According to EAM (force field), MgZr3 (Pmmn, #59) (remark: without LO-TO splitting) has a highest-frequency Γ mode without LO–TO splitting of 301 cm⁻¹.
At the DFT (LDA) level, the point defect Ga_Ag in silver aluminum disulfide (P3m1, #156) (1-in-9 replacement) shows a calculated largest energy gap near the Fermi level of 1.248 eV and a calculated energy separation between the highest filled and lowest empty states of 1.248 eV. Measurements on undoped AgAlS2 (I-42d) find a band gap of 3.13 eV (single crystal, room-temperature gap).
According to DFT-r2SCAN, V substituting for Ti in TiSiC2 (Pmc21) (1 in 8) has a substitutional energy of 1.26 eV.
According to DFT-r2SCAN, the (100) facet of Mg2CdSe2Te (Cmc21, #36) (19.6 Å slab) has an E_vac − E_VBM of 6.10 eV.
According to DFT-HSE06, the point defect Sb_S (site 4 of 4) in Cd4HgS4Se (P1, #1) (1-in-16 replacement) (remark: doubtful: it includes the strain energy of another functional's geometry) has a substitutional energy of 2.36 eV.
At the MGGAC level, Heusler Co2FeSi shows a N(E) within ~0.4 eV of EF of 0.232 states/eV per atom, a spin polarization ratio near the Fermi energy of 19.78 % and a highest spin moment of any atom of 3.144 Bohr magnetons. Measurements on Co2FeSi (Fm-3m) find an ordered moment of 2.6 μB (L2_1 full Heusler, for Fe, 300 K, XMCD at L2).
At the DFT-PBEsol level, Zr4AuIn3 (P4/mmm, #123) shows a formation energy of -0.44 eV per atom.
At the DFT-r2SCAN level, the (001) surface of Ti2Rh (Cmcm) (10.9 Å film) shows a ⟨dNN⟩ of 2.608 angstrom, a film thickness measured between the outermost atomic centers of 8.999 angstrom and a minimum nearest-neighbour distance of 2.509 angstrom.
According to PBEsol+D3(BJ), BeCd3Te4 (I-42m, #121) has a calculated largest energy gap near the Fermi level of 1.068 eV and a calculated energy separation between the highest filled and lowest empty states of 1.068 eV.
At the DFT-r2SCAN level, platinum trifluoride (P321, #150) (remark: doubtful: it includes the strain energy of another functional's geometry) shows a formation energy of -1.22 eV per atom.
According to HSEsol, the (11-20) facet of Ga2Al3P5 (R3m, #160) (3.9 Å slab) has a calculated band gap Eg of 2.81 eV.
At the DFT-PBEsol level, Mn2Co4Ga2C (I4/mmm, #139) shows a calculated band gap Eg of 0.00 eV.
At the HISS level, Ca2RuZn6 (P-3m1, #164) shows a calculated band gap Eg of 0.00 eV.
At the PBEsol+D3 level, Sb substituting for Se in KBiSeTe (R3m) (1 in 7) (remark: doubtful: the moment doesn't fit the electron count, so bands are partly filled on this k-mesh) shows a calculated largest energy gap near the Fermi level of 0.844 eV and a calculated energy separation between the highest filled and lowest empty states of 0.000 eV.
According to r2SCAN+D3(BJ)-ATM, the (11-20) facet of MgPt2Zn2Ga2 (R-3m, #166) (4.3 Å slab) (remark: doubtful: it includes the strain energy of another functional's geometry) has a surface energy γ of 1.22 J/m2.
According to optB88-vdW, the point defect Bi_Pt in sudovikovite (platinum diselenide) (1-in-9 replacement) has a N(E) within ~0.4 eV of EF of 0.217 states/eV per atom.